Simulation summary

C54 titanium disilicide, Be substituting for Si (Be<sub>Si</sub>), 1/24 substitution by HSE => substitution energy E<sub>sub</sub> 1.27 eV
CaMgSc<sub>2</sub>Zn<sub>4</sub> in R-3m by r²SCAN => N(E) within ~0.4 eV of E<sub>F</sub> 0.495 states/eV per atom
Ta<sub>2</sub>Ni<sub>9</sub>Al in P4/mmm, Mo substituting for Ta (Mo<sub>Ta</sub>), 1/8 substitution by PET-OMat-S (machine-learned potential) => substitution energy E<sub>sub</sub> 1.41 eV
InGaSe<sub>2</sub> in Pmma, sheet, 1-layer-thick film by HSE12s => electron affinity (EA) 3.87 eV
orthorhombic cadmium diphosphide, Tl substituting for Cd (Tl<sub>Cd</sub>), 1/8 substitution by HSE => calculated largest energy gap near the Fermi level 1.299 eV, calculated energy of the lowest unoccupied state relative to the highest occupied state 0.000 eV [experiment: undoped CdP2 (P43212): band gap = 2.02 eV (single crystal, 293 K)]
TiNiAl2 in P3m1, Au substituting for Ni, 1 in 9 by HSE => substitution energy E<sub>sub</sub> 0.40 eV
HoAu2 in I4/mmm, (001) surface, 4.5 Å film by GGA-PBEsol => spin polarization near the Fermi level -78.87 %, max. atomic spin moment m<sub>s</sub> 3.530 Bohr magnetons
stannite Cu2CdSnS4 in I-42m, Bi substituting for Cd, 1 in 4 by HSE (remark: doubtful: it includes the strain energy of another functional's geometry) => substitution energy E<sub>sub</sub> 2.89 eV
In<sub>5</sub>Ga<sub>3</sub>As<sub>8</sub> in P3m1, neutral Ga antisite on the In site (Ga<sub>In</sub>) (site 3 of 3), 32-site supercell, all Δμ = 0 relative to the elemental phases by HSE (remark: doubtful: it includes the strain energy of another functional's geometry) => formation energy E<sub>f</sub> -0.14 eV
KSmPdO<sub>3</sub> in C2/m by PBEsol+U+D3(BJ)-ATM => max. atomic spin moment m<sub>s</sub> 4.878 Bohr magnetons
Ta5Rh4Pt in P4/mmm by PET-OMat-S (machine-learned potential) => volume per atom 16.0 Å3/atom
Ag5SbS4 in Cmc21, Ti substituting for Sb, 1 in 4 by HSE => calculated largest energy gap near the Fermi level 1.488 eV, calculated energy of the lowest unoccupied state relative to the highest occupied state 1.488 eV, total spin moment m<sub>s</sub> of the cell 1 Bohr magnetons, max. atomic spin moment m<sub>s</sub> 0.698 Bohr magnetons [experiment: undoped Ag5SbS4 (stephanite, Cmc21): band gap = 1.62 eV (powder, diffuse reflectance spectroscopy)]
Y<sub>8</sub>As<sub>4</sub>P<sub>3</sub>S in R-3m, neutral As antisite on the P site (As<sub>P</sub>), 32-atom supercell by optB88-vdW => N(E) within ~0.4 eV of E<sub>F</sub> 0.170 states/eV per atom
AgVF6 in R-3, Hg substituting for Ag, 1 in 4 by LDA => calculated largest energy gap near the Fermi level 0.830 eV, calculated energy of the lowest unoccupied state relative to the highest occupied state 0.000 eV
grattarolaite (Fe<sub>3</sub>PO<sub>7</sub>) by LDA (remark: not the ground state) => max. atomic spin moment m<sub>s</sub> 4.158 Bohr magnetons [experiment: ordered moment = 4.14 μB (for Fe, at 4.5 K, by neutron diffraction, on a powder)]
NbRhCuIn in F-43m by HISS => calculated largest energy gap near the Fermi level 0.301 eV, calculated energy of the lowest unoccupied state relative to the highest occupied state 0.301 eV